DFT results

According to HSE06@PBE, ordered Hf0.25Zr0.75O2 (C2/m, #12) has a calculated band gap of 5.42 eV. At the PBE level, β-Ge3N4 (P63/m) (-1.5% biaxial strain in the (0001) plane) shows a strain normal to the (0001) plane of 0.756 %. At the PBEsol level, ordered Al0.25In0.75 (Pm-3m, #221) shows a density of 6.545 g/cm³, a mean distance to the nearest neighbour of 3.218 Å, a lattice constant a of 4.551 Å and a mean distance from the In site to its 12 nearest neighbours of 3.218 Å. According to MACE-MPA-0 (machine-learned potential), MnNiAg2 (P4/mmm, #123) has a lowest optical phonon at the zone centre (negative if imaginary) of 111.7 cm⁻¹. According to PBEsol, ordered GaP0.4As0.6 (Imm2, #44) (+2% uniaxial strain along [010]) has a lattice constant a of 3.940 Å, a lattice constant b of 20.08 Å, a lattice constant c of 5.514 Å, a density of 4.836 g/cm³, a mean distance to the nearest neighbour of 2.394 Å and a shortest distance from Ga to its first shell of neighbours of 2.372 Å. According to r2SCAN, Cd3STe2 (I-4m2, #119) has a calculated band gap of 1.00 eV. At the SevenNet-0 (machine-learned potential) level, ScYO3 (R-3, #148) (on the lattice of ScInO3) shows a bulk modulus of 192 GPa. At the PBEsol level, Nb3TiO8 (P2/m, #10) (-0.75% uniaxial strain along [001]) shows a lattice constant a of 4.845 Å, a lattice constant b of 2.923 Å, a lattice constant c of 9.562 Å, a density of 5.574 g/cm³, a mean distance to the nearest neighbour of 1.990 Å and a shortest distance from Nb to its first shell of neighbours of 2.005 Å. According to MACE-MPA-0 (machine-learned potential), Al8P2As3Sb3 (P3m1, #156) has a formation energy of -0.35 eV per atom. At the GFN1-xTB (tight binding) level, NiC6 (P6/mmm, #191) shows a volume of 8.6 Å³ per atom. At the PBEsol level, beta-zirconium monosilicide shows a volume of 17.3 Å³ per atom. As measured, it has a volume of 17.49 Å³/atom (diffraction). According to AM05+U, FeVO4 (Cmcm) (+0.75% shear strain between [001] and [010]) (remark: not the ground state) has a magnetic moment of 0.83 μB per atom. According to PBE, Ba4Ni5P5 (Cmcm, #63) has a largest spin moment on one atom of 0.000 μB. According to GW (G0W0@PBE), KNaH2Te2 (Pm) (+1.2% uniaxial strain along [010]) has a calculated smallest direct gap of 3.744 eV. According to SevenNet-0 (machine-learned potential), Ti2Mo2C3Si (P63/mmc, #194) (-0.8% biaxial strain in the (0001) plane) has an energy relative to the unstrained cell of 1.066 meV/atom and a mean in-plane stress, positive in tension of -1.811 GPa. At the PBEsol level, CuPt-ordered InGaP2 (R3m) (+3% biaxial strain in the (0001) plane, other dimensions held) shows a mean distance to the nearest neighbour of 2.442 Å, a shortest distance from In to its first shell of neighbours of 2.543 Å and a longest distance from In to its first shell of neighbours of 2.571 Å. According to PBE+D3(BJ), 3R-gallium selenide has a volume of 24.4 Å³ per atom. When GaSe (P63/mmc) is measured, the volume is 24.13 Å³/atom (diffraction). At the rev-vdW-DF2 level, Sr3HfZr2O9 (P4/mmm, #123) (+2% uniaxial strain along [001]) shows a calculated smallest direct gap of 3.700 eV. At the SevenNet-l3i5+D3(BJ) (machine-learned potential) level, ordered InP0.5As0.5 (P-4m2, #115) (-2% uniaxial strain along [001]) (remark: without LO-TO splitting) shows a highest zone-center phonon of 323 cm⁻¹. At the PBEsol level, cubic perovskite BaMoO3 (Pm-3m) (+2% biaxial strain in the (110) plane) shows a density of 7.079 g/cm³, a mean distance to the nearest neighbour of 2.172 Å, a shortest distance from Mo to its first shell of neighbours of 2.009 Å, a longest distance from Mo to its first shell of neighbours of 2.046 Å and a strain normal to the (110) plane of -1.737 %. Measurements on unstrained BaMoO3 (cubic perovskite, Pm-3m) find a density of 7.08 g/cm³ (theoretical density). At the PBE level, Ca3TiCAs2 (P-6m2, #187) (remark: not the ground state) shows a volume of 23.2 Å³ per atom. At the r2SCAN level, tetragonal lead(II) oxide shows a calculated band gap of 1.51 eV. In experiments on PbO (P4/nmm), the band gap is 1.96 eV (α, direct). At the r2SCAN+SOC level, GeSb2Se4 (I-4m2, #119) (at 1 GPa) shows a volume of 25.7 Å³ per atom. According to HSE06@PBE, ordered Ga1.5Al0.5O3 (Cm, #8) has a calculated band gap of 4.49 eV. When Ga1.5Al0.5O3 (alloy, monoclinic beta, C2/m) is measured, the band gap is 5.15 eV (film, XPS energy loss onset). According to GFN1-xTB (tight binding), gallium arsenide (GaAs) has a transverse speed of sound in a polycrystal of 2.443 km/s and an elastic Debye temperature of 280.5 K. Experimentally, GaAs (F-43m) has a transverse speed of sound of 3.35 km/s (single crystal, 300 K, piezoelectrically active shear mode) and a Debye temperature of 345 K. According to PBE+D3(BJ), La3Al (Pm-3m, #221) (on the lattice of La3Sn) has a bulk modulus of 36 GPa. At the PBEsol level, ordered AlAs0.5Sb0.5 (R3m, #160) (-4.5% uniaxial strain along [0001]) shows a volume of 25.4 Å³ per atom. According to PBE0@PBE, BaSrHfZrO6 (P4/nmm, #129) (+3% shear strain between [001] and [110]) has a calculated band gap of 5.86 eV. According to PBE, Cu2ZnSnS4 (I-42m) has a density of 4.463 g/cm³, a mean distance to the nearest neighbour of 2.343 Å, a lattice constant a of 5.463 Å, a lattice constant c of 10.96 Å and a shortest distance from Sn to another atom of 2.471 Å. Experiment gives it a density of 4.54 g/cm³ (kesterite, powder, measured density, not X-ray, direct density measurement) and a = 5.433, c = 10.837 Å (powder X-ray diffraction). According to PBE, Li2VCrO4 (C2/m, #12) (-3% uniaxial strain along [001]) has a largest spin moment on one atom of 2.521 μB, an energy relative to the unstrained cell of 5.813 meV/atom and a uniaxial stress, positive in tension of -6.719 GPa. According to PBE+U, CoV3O7 (R-3) has a formation energy of -2.21 eV per atom. According to MACE-MPA-0+D3(BJ) (machine-learned potential), Cu2ClI (P4mm) has a volume of 21.4 Å³ per atom.